First-principles data

We ran PBEsol on MgCdCu3Al (No. 186) and found that its density of states within about 0.4 eV of the Fermi energy is 0.202 states/eV per atom.
When orthorhombic yttrium nickelate perovskite is calculated with PBEsol, the a is 5.492 Å, the unit-cell edge length b is 7.322 Å, the unit-cell parameter c is 5.128 Å, the mass density is 6.300 g/cc and the average nearest-neighbor distance is 1.987 Å.
We ran BEEF-vdW on MoVS3Se (No. 6) (remark: doubtful: it includes the strain energy of another functional's geometry) and found that its formation enthalpy is -0.7 eV atom⁻¹.
When CrCo8 (No. 139) is calculated with MEAM (force field), the bulk elastic modulus is 195 GPa.
When Sn2TiS3Te3 (No. 156) is calculated with SCAN (remark: doubtful), the density of states within about 0.2 eV of the Fermi energy is 0.325 states/eV per atom.
When C14H4I6N4 (No. 2) is calculated with DD-RSH-CAM, the theoretical minimum direct energy gap is 3.473 eV.
We ran PBEsol on Nb10Mo (No. 12) (at 8 GPa) and found that its average volume per atom is 17 A^3/atom.
When HfGa2-type TiAl2 (-1.6% biaxial strain in the (100) plane) is calculated with MACE-MPA-0 (machine-learned potential), the average volume per atom is 15 A^3/atom. Measurements on unstrained TiAl2 (Cmmm) find a volume of 16.09 Å³/atom (diffraction).
We ran MACE-MPA-0 (machine-learned potential) on CaTiNb2O8 (No. 119) and found that its average volume per atom is 14 A^3/atom.
When NbTa4PtAl2 (Pm) is calculated with r2SCAN, the mass density is 13.15 g/cc, the average nearest-neighbor distance is 2.621 Å, the a is 5.094 Å, the unit-cell edge length b is 5.137 Å, the unit-cell parameter c is 5.142 Å and the angle between the a and c axes of the conventional cell is 90.01 degrees.
We ran LDA on TiSn2S2Te2Se2 (No. 12) and found that its density of states within about 0.2 eV of the Fermi energy is 0.335 states/eV per atom.
We ran HSEsol on Ba8Cu3Pd3Zn2 (No. 1) and found that its density of states within about 0.4 eV of the Fermi energy is 0.580 states/eV per atom.
We ran r2SCAN on LaPtPdIn2 (P4/nmm) (remark: doubtful) and found that its density of states within about 0.2 eV of the Fermi energy is 0.652 states/eV per atom.
We ran CHGNet 0.3.0+D3(BJ) (machine-learned potential) on C5H16N2O10P2 (P-1) (at 2 GPa) and found that its average volume per atom is 8 A^3/atom. As measured, C5H16N2O10P2 (P-1) at ambient pressure has a volume of 8.76 Å³/atom (193 K, diffraction).
When Ba2Ru2AsPF2 (No. 74) (+3% shear strain between [100] and [001]) is calculated with PBEsol, the theoretical bandgap energy is 0.0 eV.
We ran HSE12s on RhPd3 (No. 47) (remark: doubtful) and found that its net spin moment is 0.7 μB/atom.